Computed values

Crystal, Space group, Case, Theory, Remark, Result, experimental value
RhTeS2, C2/m, +0.8% biaxial strain in the (001) plane, DFT (r2SCAN), -, mean atomic volume 21.4 Å^3/atom, -
Sn3C2Si3, P3m1, -, DFT (r2SCAN), without LO-TO splitting, highest optical phonon frequency at Γ 798 cm-1, -
MgY2In, Fm-3m, -, PET-OMAD-S (machine-learned potential), -, enthalpy of formation -0.37 eV/atom, -
ZrTiPd2Si2, P-4m2, -, PBEsol+DMFT, -, maximum dynamically screened moment of a d shell in the paramagnetic state 0.044 μ_B; maximum instantaneous local moment of a d shell 1.600 μ_B, -
Zr4CoCu, Cmmm, -, hybrid DFT (HSE06), -, density of states N(E) averaged over approximately EF ± 0.2 eV 0.466 states/eV per atom, -
Na3TeF, Pm-3m, -, DFT-PBEsol, -, mean atomic volume 20.3 Å^3/atom, -
V10CuAg, C2/m, -, rev-vdW-DF2, -, density of states N(E) averaged over approximately EF ± 0.4 eV 1.125 states/eV per atom, -
MgIn2SnS4, I-42m, -, rev-vdW-DF2, -, enthalpy of formation -0.69 eV/atom, -
TaV3WRu, Imm2, -, DFT-PBEsol, -, mean atomic volume 14.2 Å^3/atom, -
Sr2Ca2Mg2P2BiSb, Cm, -, r2SCAN+D3(BJ)-ATM+SOC, -, mean atomic volume 28.5 Å^3/atom, -
Sn3Ge5, P-4m2, -1.5% biaxial strain in the (110) plane, PET-MAD-S 1.6 (machine-learned potential), -, "E_strain 3.068 meV atom⁻¹; average in-plane normal stress (+ tensile, − compressive) -1.182 GPa", -
Rb3K3OSe2, Fmm2, on the lattice of Rb3K3OTe2, r2SCAN+D3(BJ)-ATM, -, wavenumber of the lowest-lying optical phonon at the Brillouin zone centre (negative if imaginary) -43.36 cm-1; average high-frequency dielectric constant 3.671; direction-averaged n(0) 1.916, -
Nb2Co5Ni, Cmmm, -, DFT (r2SCAN), -, enthalpy of formation -0.01 eV/atom, -
ScPtCd, I4mm, -, TM, -, calculated band gap Eg 0.00 eV, -
Ta2NbAu6, R-3m, -, DFT-PBEsol, -, bulk elastic modulus 214 GPa, -
CsLiMgS2, C2/m, -, DFT-PBEsol, without LO-TO splitting, highest optical phonon frequency at Γ 418 cm-1, -
Mg4NbS3O2, Cm, -, MACE-MPA-0 (machine-learned potential), -, largest normal-mode wavenumber at the simulation cell's Brillouin-zone center 434.1 cm-1, -
Ga2IBr, C2/m, -, DFT (LDA), without LO-TO splitting, highest optical phonon frequency at Γ 329 cm-1, -
HfPtS3Se, Cm, -, optB86b-vdW, doubtful: the gap is so narrow that the bands may be inverted, orientationally averaged effective hole mass (harmonic average) 0.444 m_e, -
NaVCl6, R-3, -, BEEF-vdW, without LO-TO splitting, highest optical phonon frequency at Γ 330 cm-1, -
Ba4ZnCd, Cmmm, -1.5% biaxial strain in the (001) plane, DFT (r2SCAN), -, largest Ba–ligand distance in the first coordination shell 4.210 angstrom; strain perpendicular to the (001) plane 0.779 %, -
AlNbO4, Pnc2, -, G0W0+BSE, -, binding energy of the lowest Q = 0 exciton 1.069 eV; photon energy of the first optically allowed exciton resonance 4.594 eV; RI at 589 nm (incl. excitons) 2.140, -
Ga2AlBP4, P-42m, on the lattice of Ga2AlBAs4, evGW@r2SCAN, -, calculated band gap Eg 1.64 eV, -
Cu3N, Pm-3m, "+2.4% biaxial strain in the (110) plane, other dimensions held", MACE-MPA-0 (machine-learned potential), without LO-TO splitting, highest optical phonon frequency at Γ 560 cm-1, "Cu3N (cubic anti-ReO3, Pm-3m): highest zone-centre phonon = 629.1 cm⁻¹ (film, FTIR reflectivity and transmissivity)"
Sr2Ni2In5Sn, C2, -, DFT (r2SCAN), -, theoretical density 6.715 g/cm^3; mean nearest-neighbour distance 2.716 angstrom; unit-cell edge length a 6.603 angstrom; unit cell dimension b 11.18 angstrom; cell length c 6.605 angstrom; conventional-cell β 90.33 °, -
Fe2Co, P-3m1, -, hybrid DFT (HSE06), -, density of states N(E) averaged over approximately EF ± 0.2 eV 0.277 states/eV per atom; spin polarization near the Fermi level -29.74 %; maximum local spin moment 3.162 μ_B, -
Ga2AlPSb2, P3m1, +2% biaxial strain in the (10-10) plane, DFT (r2SCAN), -, wavenumber of the lowest-lying optical phonon at the Brillouin zone centre (negative if imaginary) 48.69 cm-1, -
Al2Ga2N3P, Cm, -, AM05, doubtful: it includes the strain energy of another functional's geometry, "E_mix (ref. Ga4N3P and Al4N3P, both Cm) -30.14 meV atom⁻¹", -
Mo4S3SeTe4, P3m1, -0.8% biaxial strain in the (0001) plane, hybrid DFT (HSE06), -, calculated band gap Eg 0.00 eV, -
orthorhombic MgGeN2, Pna21, -, DFT (r2SCAN), -, mean atomic volume 11.7 Å^3/atom, -
Sc2AlN3, I4/mmm, -1% biaxial strain in the (001) plane, hybrid DFT (HSE06), -, mean atomic volume 10.3 Å^3/atom, -
fluorite-type SrCl2, Fm-3m, -2.4% uniaxial strain along [110], GW (G₀W₀@r2SCAN), -, calculated minimum direct band gap 8.222 eV, unstrained SrCl2 (Fm-3m): band gap = 7.5 eV (Cl K and L2)